Computed values

Compound  Symmetry  Case  Functional  Remark  Result  expt.
TiMn$_{2}$Ga  No. 225  +2.4% biaxial strain in the (001) plane, other dimensions held  MGGAC  doubtful  electronic DOS in a window of about ±0.2 eV centered on the Fermi energy 0.691 states/eV per atom; mean magnitude of the group velocity on the Fermi surface 4.193 10⁵ m/s; spin polarization P close to the Fermi level -35.36 %; largest atomic spin magnetic moment 3.523 μ_B  -
Ga3B4P7  I-4m2  -  MACE-MPA-0 (machine-learned potential)  -  min. optical phonon freq. at Γ (imag. as negative) 71.51 cm-1  -
ZrTiPdPtSi$_{2}$  No. 24  -  DFT-r2SCAN  doubtful  conduction-band effective mass 1.23 m₀  -
Ti$_{2}$NbIn  No. 123  -  PET-OMat-S (machine-learned potential)  -  E$_{form}$ -0.2 eV atom⁻¹  -
B6P5N  P-62m  -  r2SCAN+rVV10  doubtful: the cell and its end members may not have kept one structure  alloy formation enthalpy from the P63/mmc parent compounds BN and BP 157.4 meV per atom  -
WCo$_{2}$Ni  No. 123  -  r2SCAN+rVV10  -  volume per atom 11 Å³/atom  -
Ba2CuAu  P63/mmc  +0.75% uniaxial strain along [1-100]  DFT (LDA)  -  electronic DOS in a window of about ±0.2 eV centered on the Fermi energy 0.532 states/eV per atom; energy relative to the unstrained structure 0.248 meV per atom; applied uniaxial stress (σ > 0 for tension) 0.334 GPa  -
KAgGeCl6  F-43m  -  DFT-PBEsol  without LO-TO splitting  highest optical phonon frequency at Γ 332 cm-1  -
Cs$_{3}$AgMoWO$_{8}$  No. 156  on the lattice of Cs3NaMoWO8  mTASK  -  calculated minimum direct energy gap 4.946 eV  -
MgHfN$_{2}$  No. 141  -  PET-OMAD-S (machine-learned potential)  -  volume per atom 11 Å³/atom  -
MgSe2  R-3m  +1.2% biaxial strain in the (0001) plane  DFT-PBEsol  -  electronic DOS in a window of about ±0.2 eV centered on the Fermi energy 0.105 states/eV per atom; energy relative to the unstrained structure 1.915 meV per atom; half-trace of the in-plane stress tensor (compression negative) 1.030 GPa  -
MoWTi2Si4  Pmm2  -  MS-PBEl  -  calculated energy gap 0.0 eV  -
Li$_{2}$LaRhO$_{4}$  No. 10  -  WC  doubtful  conduction-band effective mass 1.57 m₀  -
BaSrTa$_{2}$O$_{6}$  No. 123  +3.6% shear strain between [001] and [110]  vdW-DF2  -  calculated energy gap 0.0 eV  -
Zr$_{3}$Sc$_{3}$Ru$_{2}$Pd$_{4}$  No. 139  +1.6% biaxial strain in the (110) plane, other dimensions held  TM  -  electronic DOS in a window of about ±0.4 eV centered on the Fermi energy 0.706 states/eV per atom  -
SrPbCdO$_{2}$ICl  No. 8  -  HISS+SOC  -  volume per atom 25 Å³/atom  -
HgGaBr$_{4}$  No. 2  -  vdW-DF2  -  calculated minimum direct energy gap 2.422 eV  -
NbPtGa  F-43m  -  PET-OMat-S (machine-learned potential)  -  polycrystalline shear modulus in the Voigt-Reuss-Hill approximation 57.66 GPa; polycrystalline Young's modulus (Hill) 154.0 GPa; elastic modulus C$_{11}$ 208.5 GPa; elastic modulus C$_{12}$ 129.3 GPa; elastic modulus C$_{44}$ 74.19 GPa; VRH Poisson's ratio 0.335  -
Y2PdAg  Fm-3m  -  N12-SX  -  electronic DOS in a window of about ±0.2 eV centered on the Fermi energy 0.528 states/eV per atom; mean magnitude of the group velocity on the Fermi surface 7.569 10⁵ m/s  -
HgZn$_{4}$Te$_{5}$  No. 119  +1.2% shear strain between [100] and [001]  Stillinger-Weber (force field)  -  energy relative to the unstrained structure 0.274 meV per atom; shear stress τ 0.240 GPa  -
Ta3NbN4  P-6m2  -  DFT-r2SCAN  -  unit-cell edge length a 2.940 Å; lattice constant c 11.53 Å; crystallographic density D$_{x}$ 13.30 g/cm3; mean nearest-neighbor separation 2.223 Å  -
Zr$_{2}$GeSiO$_{8}$  No. 82  -  DFT-PBEsol  -  volume per atom 10 Å³/atom  -
Nb3Te2  I4/mmm  +2% biaxial strain in the (001) plane  rev-vdW-DF2  -  min. optical phonon freq. at Γ (imag. as negative) 43.02 cm-1  -
KTl$_{3}$F$_{4}$  No. 6  -  DFT-r2SCAN  -  calculated energy gap 3.4 eV  -
AgHg$_{2}$GaS$_{4}$  No. 121  -  PET-OMAD-S (machine-learned potential)  -  elastic modulus C$_{44}$ 23.81 GPa; maximum phonon frequency at Γ (simulation cell) 325.9 cm-1; VRH Poisson's ratio 0.372; v$_{L}$ (polycrystal) 3.688 km/s; transverse acoustic velocity v$_{T}$ in polycrystalline form 1.667 km/s; Θ$_{D}$ (elastic) 196.6 K  -
rhombohedral tungsten(IV) sulfide  -  +1% uniaxial strain along [11-20], other dimensions held  HSE06+D3(BJ)  -  calculated minimum direct energy gap 2.256 eV  unstrained WS2 (3R, R3m): smallest direct gap = 2.06 eV (77 K, A exciton transition energy, exciton binding not added)
BiIn$_{2}$SbTe$_{6}$  No. 6  -  r2SCAN+rVV10  -  volume per atom 33 Å³/atom  -
tetragonal strontium titanium trioxide  -  -1% uniaxial strain along [100]  DFT-PBEsol  -  volume per atom 12 Å³/atom  unstrained SrTiO3 (I4/mcm): volume = 11.84 Å³/atom (diffraction)
GaAl$_{2}$N$_{3}$  No. 44  +1.5% uniaxial strain along [001], other dimensions held  DD-r2SCANH  -  calculated energy gap 5.1 eV  GaAl2N3 (alloy, P63mc): band gap = 4.87 eV (film, optical transmittance and reflectance)
Hf$_{3}$S$_{3}$Se$_{2}$Te  No. 156  -  r2SCAN+D3(BJ)  -  electronic DOS in a window of about ±0.2 eV centered on the Fermi energy 0.157 states/eV per atom  -
Pt$_{5}$Zn$_{3}$  No. 166  -  DFT-r2SCAN  -  volume per atom 15 Å³/atom  -
BSi$_{2}$As  No. 122  at 3 GPa  DFT-HSE06  -  unit-cell edge length a 5.035 Å; lattice constant c 9.945 Å; crystallographic density D$_{x}$ 3.738 g/cm3; mean nearest-neighbor separation 2.096 Å; minimum first-shell coordination distance d$_{min}$ of As 2.369 Å; distance from arsenic to the furthest atom in its first coordination sphere 2.369 Å  -